DFT results

SevenNet-l3i5 (machine-learned potential) run on cubic lanthanum titanium trioxide (Pm3̄m) finished: volume = 12.4 Å³ per atom [lab value: volume = 12.05 Å³/atom (diffraction)]
r2SCAN run on PZT 50/50 (P4/mmm), P = 12 GPa finished: lattice constant a = 3.992 Å, lattice constant c = 7.907 Å, density = 8.560 g/cm³, mean distance to the nearest neighbour = 2.111 Å, shortest distance from Pb to its first shell of neighbours = 2.742 Å, longest distance from Pb to its first shell of neighbours = 2.878 Å
AM05 run on lanthanum tantalate (P4̄m2) finished: volume = 12.4 Å³ per atom [lab value: LaTaO4 (Cmc21): volume = 13.70 Å³/atom (diffraction)]
PBE run on Hf₂Ti₅N₇ (C2/m), C2/m ordering, 52% unlike pairs finished: calculated band gap = 0.00 eV
PET-OMAD-S (machine-learned potential) run on CaCu5-type SrCu5 (P6/mmm), -3% biaxial strain in the (0001) plane finished: lowest optical phonon at the zone centre (negative if imaginary) = 71.29 cm⁻¹
PBEsol run on Ta₄NbMo₃C₄ (Pm) finished: volume = 13.1 Å³ per atom
PBE run on PtNi3Si4 (Pm), -0.8% biaxial strain in the (001) plane finished: density of states within about 0.4 eV of the Fermi level = 0.282 states/eV per atom
PBE run on Cu₂AlGaO₄ (P3̄m1) (remark: doubtful) finished: hole mass (harmonic mean over directions) = 3.687 m_e